1. ordered W0.0625Mo0.9375 in Pm-3m: DFT (PBEsol) mean atomic volume 15.3 Å³/atom
2. nitrosyl chloride in Pnma, pressurized to 3 GPa: rVV10 mean atomic volume 15.5 Å³/atom
3. C10H3Br2Cl2IN2 in P1: SevenNet-0+D3(BJ) (machine-learned potential) mean atomic volume 16.7 Å³/atom [observed: volume 16.71 Å³/atom (110 K, diffraction)]
4. Bi in Pnma, at 2 GPa: DFT (PBEsol) mean atomic volume 31.4 Å³/atom [observed: Bi (R-3m) at ambient pressure: volume 34.99 Å³/atom (4 K, diffraction)]
5. MoRh8 in I4/mmm, -3% (001) biaxial strain: GFN1-xTB (tight binding) mean atomic volume 14.4 Å³/atom
6. ordered Hg0.4Cd0.6Te in R3m, +1% (11-20) biaxial strain: PET-OMAD-S (machine-learned potential) mean atomic volume 34.8 Å³/atom
7. C10H7Cl2NO3S in P-1: r2SCAN+D3(BJ) mean atomic volume 12.0 Å³/atom
8. Pt5InGe in P4/mmm, -1.5% (001) biaxial strain: HSE06 hybrid DFT mean atomic volume 16.0 Å³/atom
9. PtN2 in Pa-3, +1.5% uniaxial strain along [001]: r2SCAN meta-GGA mean atomic volume 9.4 Å³/atom
10. Ti6RuGa2 in P-62m: r2SCAN+rVV10 mean atomic volume 16.2 Å³/atom
11. TaWGe in P-62m: HSE06 hybrid DFT mean atomic volume 15.9 Å³/atom
12. Ta3PdAu2Zn6 in Cmmm: r2SCAN+rVV10 mean atomic volume 15.2 Å³/atom
13. Sc2AgMg in Cmcm: DFT (PBEsol) mean atomic volume 20.7 Å³/atom
14. K3AlP2 in C2/c: MACE-MPA-0+D3(BJ) (machine-learned potential) (remark: doubtful: it relaxed to a cell whose proportions differ from the given one's by over 8%) mean atomic volume 35.4 Å³/atom [observed: K3AlP2 (P-1): volume 29.67 Å³/atom (diffraction)]
15. AuTaS3 in Cmcm, pressurized to 16 GPa: DFT (PBEsol) mean atomic volume 15.9 Å³/atom
16. Ta7Cr in R-3m: DFT (PBEsol) mean atomic volume 16.9 Å³/atom
17. In5N4P in R3m: GFN1-xTB (tight binding) mean atomic volume 19.1 Å³/atom
18. URhGa5 in P4/mmm, uniaxial [100] strain of +1.6%: MACE-MPA-0 (machine-learned potential) mean atomic volume 18.5 Å³/atom
19. ordered Si0.4Ge0.6 in R3m, pressurized to 4.5 GPa: r2SCAN meta-GGA mean atomic volume 20.6 Å³/atom
20. CaGd3Se4 in Cmmm: HSE06 hybrid DFT (remark: not the ground state) mean atomic volume 24.8 Å³/atom
21. CuGaOSe in P3m1, pressurized to 7.5 GPa: r2SCAN meta-GGA mean atomic volume 15.7 Å³/atom
22. TaNb2Ru8Co in Cm: r2SCAN meta-GGA mean atomic volume 14.3 Å³/atom
23. zirconium pentatelluride in Cmcm, -2% (001) biaxial strain: MACE-MPA-0+D3(BJ) (machine-learned potential) mean atomic volume 31.6 Å³/atom
24. alpha-NiMoO4 in C2/m: HSE06 hybrid DFT mean atomic volume 12.2 Å³/atom